Simulation summary

* CdHgBr4 (space group C2/m), sheet, 1 layer: PBEsol+D3(BJ) calculated smallest direct gap 2.185 eV
* chalcopyrite silver selenogallate: PBEsol+D3 calculated smallest direct gap 0.279 eV [lab value: band gap 1.8 eV (chalcopyrite, 298 K)]
* silver diphosphide (AgP2) (space group No. 14): AM05 calculated smallest direct gap 0.664 eV
* gallium monosulfide (GaS) (space group No. 166), freestanding sheet, 1 monolayer: PBE+D4 calculated smallest direct gap 2.602 eV [lab value: GaS (3-layer polytype, R-3m): band gap 2.55 eV (film, room-temperature photoluminescence)]
* vacancy-ordered double perovskite Cs2SnBr6 (space group Fm-3m), (111) surface, 6.2 Å film: HSE06@PBE calculated smallest direct gap 2.892 eV
* bismuth selenide iodide (BiSeI) (space group No. 62), (010) facet, 8.5 Å thick film: HSE06@PBE calculated smallest direct gap 2.777 eV [lab value: BiSeI (Pnma): smallest direct gap 1.39 eV (film, room-temperature photoluminescence peak)]
* ditantalum pentoxide (Ta2O5) (space group No. 59), (100) facet, 5.8 Å thick film: HSE06@PBE calculated smallest direct gap 4.717 eV [lab value: bulk Ta2O5 (Amm2): band gap 4.0 eV (powder, diffuse reflectance)]
* AlGa4As5(11-20) (space group No. 160), 4.1 Å thick film: DFT-PBE calculated smallest direct gap 1.774 eV [lab value: Al0.2Ga0.8As (alloy, F-43m): band gap 1.76 eV (film, low temperature, -400 mV bias, photocurrent onset)]
* disodium acetylide (NaC) (space group No. 142): DFT-PBEsol calculated smallest direct gap 3.393 eV
* beta-trisilicon tetranitride (space group No. 176): DFT-HSE06 calculated smallest direct gap 5.928 eV [lab value: Si3N4 (cubic spinel, Fd-3m): band gap 4.8 eV (powder, soft X-ray absorption and emission spectroscopy)]
* HfGeTe4(110) (space group No. 36), 7.7 Å thick film: HSE06@PBE calculated smallest direct gap 1.000 eV
* α-trilithium nitride(10-10), 9.4 Å thick film: DFT-PBE calculated smallest direct gap 1.120 eV
* strontium zincate (SrZnO2) (space group No. 62), (001) facet, 16.9 Å thick film: HSE06@PBE calculated smallest direct gap 3.720 eV [lab value: SrZnO2 (Pnma): band gap 3.95 eV (nanostructure, optical absorption edge)]
* indium gallium zinc oxide (InGaZnO4) (space group No. 160): HSE06+D3(BJ)-ATM calculated smallest direct gap 2.788 eV [lab value: InGaZnO4 (R-3m): band gap 3.27 eV (powder, optical gap)]
* In3P2As (space group No. 44): r²SCAN+D4 calculated smallest direct gap 0.679 eV
* thenardite (Na2SO4) (space group Fddd): DFT-PBEsol calculated smallest direct gap 5.118 eV
* TiO2-II (space group Pbcn): DFT-PBEsol calculated smallest direct gap 2.714 eV [lab value: TiO2 (anatase, I41/amd): smallest direct gap 3.98 eV (experiment quoted from earlier work)]
* Pb5S4Te (space group R-3m): HSE03 calculated smallest direct gap 0.852 eV
* RbCsCl2(10-10) (space group No. 164), 8.0 Å thick film: HSE06@PBE calculated smallest direct gap 5.873 eV
* HgNa2O2(110) (space group No. 139), 9.8 Å thick film: HSE06@PBE calculated smallest direct gap 3.389 eV
* Cd2SSe(11-20) (space group No. 160), 6.4 Å thick film: HSE06@PBE calculated smallest direct gap 2.375 eV
* MgTe (space group Fm-3m), (110) surface, 4.2 Å film: PBE0@PBE calculated smallest direct gap 2.954 eV [lab value: bulk MgTe (F-43m): band gap 3.6 eV]
* Tl2ClBr (space group R-3m), (11-20) surface, 9.1 Å film: DFT-HSE06 calculated smallest direct gap 3.754 eV
* dibismuth tritelluride (Bi2Te3) (space group No. 166), freestanding sheet, 2-layer-thick film: HSE06@PBE calculated smallest direct gap 0.864 eV [lab value: bulk Bi2Te3 (R-3m): smallest direct gap 0.18 eV]